First-principles data

Ag3Co3Sn2 (Pmm2), (100)-plane biaxial strain: -2% | DFT-PBE | lattice parameter along the a axis: 4.564 Å | cell parameter along the b axis: 5.644 Å | unit-cell parameter c: 5.004 Å | theoretical density: 9.505 g/cm3 | average nearest-neighbor distance: 2.655 Å | shortest Sn–neighbor distance in the first coordination shell: 2.659 Å
MoS4W (R3m) | r2SCAN+rVV10 | calculated band gap: 0.91 eV [measured: Mo0.5W0.5S2 (R3m): band gap 2.2 eV (nanostructure, 1 layer, 295 K, scanning tunnelling spectroscopy)]
platinum disulphide (P-3m1), (0001)-plane biaxial strain: -1% | PBE+D3(BJ) (remark: without LO-TO splitting) | highest optical phonon frequency at Γ: 336 1/cm [measured: PtS2 (P-3m1): highest zone-centre phonon 343 cm⁻¹ (film, Raman)]
wolfram (Im-3m), (001) in-plane biaxial strain of +2%, no out-of-plane cell relaxation | DFT-PBE | average DOS within approximately ±0.2 eV of the Fermi level: 0.447 states/eV per atom | mean Fermi speed: 7.718 10⁵ m/s | average in-plane stress (tensile positive): 12.89 GPa
silicon(IV) oxide (I4_1/amd) | MACE-MPA-0 (machine-learned potential) | relative energy E_rel (reference: P21 structure): 264.8 meV per atom
HfO4Zr (P2_1/m), under 6 GPa | DFT-r2SCAN | atomic volume: 10.8 A^3/atom
LiMgSn (P63/mmc) | DFT-r2SCAN | calculated band gap: 0.00 eV
AsCeNi (P6_3/mmc) | WC | net spin moment: 0.00 μB per atom
P2PbSi (R3m), (0001)-plane biaxial strain: -0.8% | DFT-HSE06 | calculated direct gap Eg,dir: 1.748 eV
Mo3Te8W (Pmm2) | DFT-r2SCAN (remark: doubtful: it includes the strain energy of another functional's geometry) | heat of formation: -0.27 eV atom⁻¹
LuCl3 (P63/m) | rSCAN (remark: doubtful: it includes the strain energy of another functional's geometry) | heat of formation: -2.48 eV atom⁻¹ [measured: LuCl3 (C2/m): formation enthalpy -226 kcal/mol (298 K, critical evaluation of experiments)]
Li2O6PbW (P4/m), lattice parameters set to Li2GeWO6 values | WC | calculated band gap: 1.01 eV
AgCuIn (Imma) | DFT-PBEsol | atomic volume: 16.9 A^3/atom
dhcp aluminium (P6_3/mmc) | revPBE | lowest zone-centre optic mode frequency (negative when imaginary): 81.38 1/cm
AlGe2SbTe5 (P3m1) | DFT (LDA) | heat of formation: -0.17 eV atom⁻¹
As3GaY2 (Cmcm), under 6 GPa | DFT (LDA) | average DOS within approximately ±0.4 eV of the Fermi level: 0.235 states/eV per atom